Calculated properties

## LiYbO2 (I4_1/amd)
DFT-r2SCAN results
other spins edge below the valence band top: 0.53 eV
other spins edge above the conduction band bottom: 3.56 eV

## NaAgSn2Cl6 (R3)
r²SCAN + SOC results
valence spin splitting: 0.00 meV
conduction spin splitting: 100 meV

## Cs2CeAg2S4 (C2/m)
r²SCAN+rVV10 results
electrons per atom (filled shells, Cs 5p): 6.0
band centre from the valence band top (filled shells, Cs 5p): -8.48 eV
electrons per atom (filled shells, Ag 4d): 9.8
band centre from the valence band top (filled shells, Ag 4d): -3.61 eV
electrons per atom (filled shells, Ce 5d): 2.1
electrons per atom (filled shells, Ce 4f): 1.0

## CuSiO3 (Pmma)
DFT-HSE06 results
calculated band gap: 4.3 eV
measured: CuSiO3 (dehydrated dioptase, R-3): band gap 3.52 eV (powder, 300 K, UV-VIS reflectance)

## Cs3Rh2O6 (R-3)
DFT-r2SCAN results
field gradient Vzz (Cs): -14.6 ×10²¹ V/m²
field gradient's asymmetry (Cs): 0.45
quadrupole coupling size (Cs): 1.22 MHz
highest NQR line (Cs): 0.255 MHz

## CaBe2Ge2-type CeNi2As2
DFT-r2SCAN results
nearest neighbours (Ni–As): 2.37 Å
nearest neighbours (Ce–Ni): 3.11 Å

## Li3Tb2ErSe6 (C2/m)
DFT-r2SCAN results
electron mass (along b): 0.41 m_e
electron mass (along a): 0.41 m_e
electron mass (normal to the ab plane): 0.54 m_e

## Ni2AuZn (P4/mmm)
DFT-r2SCAN results
site moments (Ni): 0.41 μB
site moments (Au): 0.03 μB

## VFeNiIr (Pmmm)
DFT-r2SCAN results
formation energy: -0.3 eV/atom

## La3Rh4Zn7 (C2/m)
DFT-r2SCAN results
electrons per atom (filled shells, Zn 3d): 10
band centre from the Fermi level (filled shells, Zn 3d): -7.38 eV

## Zn2Si2AsP3 (C2)
DFT-r2SCAN results
electron mass (at 7° from c): 0.31 m_e
electron mass (along b): 0.44 m_e
electron mass (at 7° from the normal to the bc plane): 0.45 m_e

## KZn2Cl5 (P21/m)
r²SCAN+rVV10 results
energy above hull: 36 meV/atom
cohesive energy: 2.98 eV/atom
density: 2.48 g/cm³

## CoF2 (Pnma)
r²SCAN+U results
bulk over shear modulus: 1.40
longitudinal sound speed: 3.87 km/s
transverse sound speed: 2.34 km/s
mean sound speed: 2.59 km/s
Debye temperature: 336 K
minimum lattice thermal conductivity: 0.91 W/(m K)
measured: CoF2 (rutile, P42/mnm): longitudinal speed of sound 5.44 km/s (polycrystal), transverse speed of sound 2.866 km/s (298 K, isotropic Hill average from single-crystal elastic constants, ultrasonic pulse), Debye temperature 428.1 K (298 K, from elastic constants, from Hill average sound velocities at room temperature, resonance)

## RuSb (Pnma)
DFT-r2SCAN results
absorption of a small sphere in water (400 to 700 nm): 12 μm²/μm³
absorption of a small sphere in water (700 to 1350 nm): 6.2 μm²/μm³

## (VO)2F4·3H2O (C2/c)
r²SCAN+U+rVV10 results
electrons per atom (filled shells, F 2p): 5.6
band centre from the valence band top (filled shells, F 2p): -4.77 eV

## K2PS5 (P-1)
r²SCAN+rVV10 results
elastic constant (C45): -0.2 GPa
elastic constant (C46): -2.0 GPa
elastic constant (C56): 0.0 GPa

## CrSnGeO6 (P4_2nm)
DFT-HSE06 results
calculated least direct gap: 2.01 eV
calculated band gap with spin-orbit coupling: 2.01 eV

## ScNbRu2 (Pmma)
DFT-r2SCAN results
electrons per atom (filled shells, Sc 3d): 1.8
band centre from the Fermi level (filled shells, Sc 3d): -2.43 eV
electrons per atom (filled shells, Nb 4d): 4.0
band centre from the Fermi level (filled shells, Nb 4d): -3.39 eV
electrons per atom (filled shells, Ru 4d): 7.4
band centre from the Fermi level (filled shells, Ru 4d): -2.85 eV

## Na2HgSiS4 (I-4)
r²SCAN+rVV10 results
distance to the next valence band: 0.27 eV

## CaBiFeO5 (P2_1/c)
r²SCAN+U results
elastic constant (C46): 9.9 GPa

## Rb2NaIrBr6 (P-3m1)
r²SCAN+rVV10 results
gap slope with pressure: -125 meV/GPa
calculated gap slope with log volume: 1.41 eV
calculated least direct gap slope with log volume: 1.33 eV
hydrostatic bulk modulus: 11.3 GPa

## P4N4Cl8 (P42/n)
r²SCAN+rVV10 shifted to the HSE06 gap results
onset of direct absorption at 1 per μm: 6.01 eV
calculated onset above band gap: 0.57 eV
onset of direct absorption at 10 per μm: 6.42 eV
direct absorption at 589 nm: 0.00 per μm
efficiency of an ideal solar cell 0.5 μm thick by direct absorption: 0.0 %

## Cs2RbMgBr5 (Immm)
r²SCAN+rVV10 results
electron effective mass: 0.40 m_e

## CaScHfPt2 (I-4m2)
DFT-r2SCAN results
interband ε2 (0.5 eV): 60
interband ε2 (0.75 eV): 36
interband ε2 (1 eV): 21
interband ε2 (1.25 eV): 14
interband ε2 (1.5 eV): 15
interband ε2 (2 eV): 12

## BiAl2Te4 (I4/m)
r²SCAN+rVV10 results
field gradient Vzz (Bi): -64.6 ×10²¹ V/m²
field gradient's asymmetry (Bi): 0.00
quadrupole coupling size (Bi): 659 MHz
highest NQR line (Bi): 110 MHz
field gradient Vzz (Al): -0.37 ×10²¹ V/m²
field gradient's asymmetry (Al): 0.03

## CaFe2O4 (Fd-3m)
r²SCAN+U results
calculated band gap: 2.5 eV
measured: CaFe2O4 (orthorhombic, Pnma): band gap 1.9 eV

## Y4Mg3Cu2 (C2/m)
DFT-r2SCAN results
interband ε2 (0.5 eV): 61
interband ε2 (0.75 eV): 51
interband ε2 (1 eV): 38
interband ε2 (1.25 eV): 30
interband ε2 (1.5 eV): 23
interband ε2 (2 eV): 16

## Na3Sr3Sb2P (P-62m)
r²SCAN+rVV10 results
nearest neighbours (Na–P): 3.01 Å
nearest neighbours (Na–Sb): 3.17 Å
nearest neighbours (Sr–P): 3.19 Å

## Ba3Au2Zn (Pnma)
DFT-r2SCAN results
states at the Fermi level per eV per atom of its element (Ba 5d): 0.88
states at the Fermi level per eV per atom of its element (Au 5d): 0.041
states at the Fermi level per eV per atom of its element (Zn 3d): 0.005

## Bi3GaSb2O11 (Pc)
DFT-r2SCAN results
electron density of states mass: 3.8 m_e
effective density of conduction states at 300 K: 1.9e+20 per cm³
distance to the next conduction band: 0.00 eV
hole mass: 7.1 m_e
hole density of states mass: 9.2 m_e
effective density of valence states at 300 K: 7e+20 per cm³

## RbLuNiO3 (Cmcm)
r²SCAN+U results
volume: 16 Å³/atom

## ScGa3 (P6_3/mmc)
DFT-r2SCAN results
mean interband ε2 from 800 to 2500 nm: 49